dicobalt carbide in Pbcn, No. 60; DFT (PBEsol); electronic density of states near the Fermi level (within about 0.4 eV) 1.088 states/eV per atom; Voigt–Reuss–Hill shear modulus 97.66 GPa; E_Hill 264.3 GPa; Hill-averaged Poisson ratio 0.353; vL (polycrystal) 7.244 km/s; S-wave velocity of the polycrystalline material 3.451 km/s
Pt3SnSb2 in Cmcm; HSE06 hybrid DFT; electronic density of states near the Fermi level (within about 0.4 eV) 0.365 states/eV per atom
PtGe4 in P3121; HSE06 hybrid DFT; electronic density of states near the Fermi level (within about 0.4 eV) 0.190 states/eV per atom
Ti2ZrTaW4Si4 in Amm2; DFT (PBEsol); electronic density of states near the Fermi level (within about 0.4 eV) 0.706 states/eV per atom; Voigt–Reuss–Hill shear modulus 119.9 GPa; E_Hill 305.1 GPa; Hill-averaged Poisson ratio 0.272; vL (polycrystal) 5.854 km/s; S-wave velocity of the polycrystalline material 3.274 km/s
W4Cr9 in R-3m, No. 166; r2SCAN+rVV10; electronic density of states near the Fermi level (within about 0.4 eV) 1.025 states/eV per atom
C14 TiCr2 in P63/mmc, No. 194, under biaxial strain of -2.25% in the (10-10) plane; r2SCAN-L; electronic density of states near the Fermi level (within about 0.4 eV) 0.749 states/eV per atom
CuCo5Ge3 in P63/mcm, No. 193; DFT (PBEsol); electronic density of states near the Fermi level (within about 0.4 eV) 0.859 states/eV per atom; spin polarization near the Fermi level -16.55 %; maximum local spin moment 0.606 μ_B
ZrCo6Si6 in P6/mmm, +2.25% shear strain between [1-100] and [0001]; r2SCAN meta-GGA; electronic density of states near the Fermi level (within about 0.4 eV) 0.536 states/eV per atom; strain energy Es 2.473 meV per atom; τ 2.977 GPa
Mg4Pd3Cu in Fmmm, No. 69; optPBE-vdW; electronic density of states near the Fermi level (within about 0.4 eV) 0.348 states/eV per atom
TaPd9Ga2 in P4/mmm, No. 123; HSE06 hybrid DFT; electronic density of states near the Fermi level (within about 0.4 eV) 0.286 states/eV per atom
Sc8Pt4Cu2ZnCd in P2/m, No. 10; rev-vdW-DF2; electronic density of states near the Fermi level (within about 0.4 eV) 0.668 states/eV per atom
Ca2NiO4 in I4/mmm, No. 139, ferromagnetic order; DFT (PBEsol); electronic density of states near the Fermi level (within about 0.4 eV) 0.888 states/eV per atom; spin polarization near the Fermi level -16.86 %; maximum local spin moment 0.143 μ_B
Sb3Al5PAs7 in R3m, No. 160; r2SCAN+rVV10; electronic density of states near the Fermi level (within about 0.4 eV) 0.234 states/eV per atom
TaNb10 in C2/m, at 15 GPa; r2SCAN meta-GGA; electronic density of states near the Fermi level (within about 0.4 eV) 1.264 states/eV per atom
FeAl5 in P-62m, No. 189, ferromagnetic order; rMS-RPBEl; electronic density of states near the Fermi level (within about 0.4 eV) 0.401 states/eV per atom; spin polarization near the Fermi level 31.17 %; maximum local spin moment 0.713 μ_B
Fe2Pd3 in Cmcm, No. 63, parallel spin alignment; r2SCAN meta-GGA; electronic density of states near the Fermi level (within about 0.4 eV) 0.767 states/eV per atom; spin polarization near the Fermi level -65.56 %; maximum local spin moment 3.249 μ_B
Ga6AlAsSb6 in R3m, No. 160, at p = 2 GPa; r2SCAN meta-GGA; electronic density of states near the Fermi level (within about 0.4 eV) 0.042 states/eV per atom
Co2FeSi in P42/mmc, No. 131; DFT (PBEsol); electronic density of states near the Fermi level (within about 0.4 eV) 0.798 states/eV per atom; spin polarization near the Fermi level -46.87 %; maximum local spin moment 2.708 μ_B; total energy with respect to the Fm-3m-ordered phase 51.31 meV per atom [observed: Co2FeSi (L2_1 full Heusler, Fm-3m): ordered moment 2.6 μB (for Fe, 300 K, XMCD at L2)]
Cu3SbS4 in P-43m, No. 215, ordered variant in P-43m; HSE06 hybrid DFT; electronic density of states near the Fermi level (within about 0.4 eV) 0.122 states/eV per atom
H2CoO2, 2D sheet, parallel spin alignment; mBEEF; electronic density of states near the Fermi level (within about 0.4 eV) 0.569 states/eV per atom; spin polarization near the Fermi level -99.85 %; maximum local spin moment 2.702 μ_B
Zr2TiV6Mn3 in Immm, No. 71, -0.5% axial strain in the [001] direction; r2SCAN+rVV10; electronic density of states near the Fermi level (within about 0.4 eV) 0.981 states/eV per atom
Au8Ag3 in C2/m, No. 12, under biaxial strain of +3% in the (001) plane; vdW-DF-cx (remark: doubtful: the k-mesh, or the interpolation on it, may be too coarse); electronic density of states near the Fermi level (within about 0.4 eV) 0.258 states/eV per atom
CoNiAs in Pnma, No. 62; r2SCAN meta-GGA; electronic density of states near the Fermi level (within about 0.4 eV) 0.593 states/eV per atom; relative total energy (P-62m phase taken as zero) -59.81 meV per atom
ReNiSn in F-43m, No. 216; DFT (PBEsol); electronic density of states near the Fermi level (within about 0.4 eV) 1.132 states/eV per atom; spin polarization near the Fermi level -28.61 %; maximum local spin moment 1.609 μ_B